AlZn (11-20) surface (R-3m), 7.2 Å film; PBE+D3; calculated bandgap: 0.00 eV
ZrNCl (R-3m), sheet, 1 layer; HSE06; calculated lowest direct band-gap energy E_dir: 3.269 eV; vs measured: bulk ZrNCl (R-3m): smallest direct gap 3.4 eV (at an unstated temperature, by optical absorption)
TiP-type zirconium monoarsenide (11-20) surface, 5.7 Å film; PBEsol; workfunction: 4.04 eV
ordered Ga0.2Al0.8As (100) surface (I-4), 4.5 Å film; PBEsol; ⟨dNN⟩: 2.584 Å; z_max − z_min of the slab's atomic positions: 3.866 Å; minimum interatomic distance: 2.575 Å
Cu3BrI2 (Imm2), (100) surface, 6.3 Å film; HSE06; calculated bandgap: 2.23 eV
ordered GeS0.5Se0.5 (Pmn21); rev-vdW-DF2; heat of formation: -0.31 eV per atom
half-Heusler NiHfSi; PET-OMat-S (machine-learned potential) (remark: without LO-TO splitting); highest Γ-point phonon frequency: 306 1/cm
TiTa2Ge2Si4 (001) surface (C222), 6.7 Å film; PBE; ⟨dNN⟩: 2.594 Å; z_max − z_min of the slab's atomic positions: 4.685 Å; minimum interatomic distance: 2.577 Å
GeSi5C5Sn (P3m1), neutral Si vacancy (site 4 of 5), 36-atom cell; PBEsol; density of states within about 0.4 eV of the Fermi energy: 0.226 states/eV per atom
beta-silicon nitride, neutral nitrogen antisite on the silicon site (N_Si), 28-atom cell, N-rich; MACE-MPA-0 (machine-learned potential); energy of formation: 7.65 eV
Ta2W (Fmmm), (100) surface, 9.7 Å film; PBEsol; workfunction: 4.04 eV
β-germanium(IV) nitride (0001) surface, 6.2 Å film; PBEsol; IP: 6.26 eV
AlYLa2O6 (R-3); PBEsol; direction-averaged optical dielectric constant: 4.743; directionally averaged long-wavelength refractive index: 2.178
LaMnSi2 (Cmcm), (001) surface, 8.0 Å film; r2SCAN+rVV10 (remark: doubtful); workfunction: 3.69 eV
TiSiO4 (Cmmm), (010) surface, 15.7 Å film; HSE03; IP: 8.37 eV
GaAlScN3 (010) surface (C2/c), 9.3 Å film; PBE; E_vac − E_CBM: 2.68 eV
Mg2SrCS (P3m1), neutral interstitial sulfur (S_i), 30-atom cell, from the pure elements; MACE-MPA-0+D3(BJ) (machine-learned potential); energy of formation: -0.95 eV
RuLaSrBaO6 (R3); HSE06@PBE; largest single-site spin moment (m_max): 1.995 μ_B
BiSb3Te6 (Cm), neutral tellurium vacancy (V_Te) (site 4 of 6), 30-atom cell, from the pure elements; PBE+D3(BJ); energy of formation: 1.27 eV
rock salt indium(III) nitride (001) surface, 4.6 Å film; PBEsol; workfunction: 4.30 eV
ScLaY2Si4O14 (C2); PBEsol (remark: doubtful: it includes the strain energy of another functional's geometry); mixing enthalpy with respect to C2 YScSi2O7 and C2 YLaSi2O7: 21.41 meV atom⁻¹
ordered In0.75Ga0.25P (P-43m); SCAN; calculated bandgap: 1.13 eV; vs measured: In0.75Ga0.25P (P63mc): band gap 1.6 eV (nanostructure, 10 K, photoluminescence assigned to band-to-band emission)
ordered CsCl0.6Br0.4 (Cmmm), neutral cesium vacancy (V_Cs) (site 2 of 3), 30-atom cell, from the pure elements; MACE-MPA-0 (machine-learned potential); energy of formation: 3.24 eV
ordered InSe0.75S0.25 (P3m1), neutral sulfur vacancy (V_S), 32-atom cell; PBE+D3(BJ); average outward breathing displacement of the defect's nearest neighbours: -0.260 Å; greatest distance moved by any host atom: 0.261 Å
AlGaInP3 (P3m1); HSE06@PBE; calculated lowest direct band-gap energy E_dir: 1.946 eV
titanium(IV) sulfide (P-3m1), nanosheet, 3 layers; LDA (remark: doubtful); density of states within about 0.2 eV of the Fermi energy: 0.183 states/eV per atom
Al6InZn3 (P1); MACE-MPA-0 (machine-learned potential); Hill-averaged shear modulus GH: 11.66 GPa; VRH-averaged elastic modulus E: 32.89 GPa; Γ-point frequency of the computational cell's topmost phonon branch: 278.9 1/cm; Poisson's ratio (Hill): 0.410; longitudinal wave velocity of the polycrystalline aggregate: 4.119 km s⁻¹; isotropic aggregate VS: 1.608 km s⁻¹
L12 Pd3Ag; MACE-MPA-0 (machine-learned potential); volume: 16.0 Å3/atom
ordered Mg0.5Zn0.5Al2O4 (F-43m); r2SCAN+D3(BJ)-ATM; bulk modulus K: 210 GPa
PbCdSSe (R3m); GLLB-SC; calculated bandgap: 1.18 eV
Ni3CoO6 (R3); HSE06; calculated bandgap: 0.00 eV
ordered GaTe0.25Se0.5S0.25 (P3m1), neutral gallium antisite on the selenium site (Ga_Se) (site 2 of 2), 32-atom cell, from the pure elements; PBE+D3(BJ); energy of formation: 2.83 eV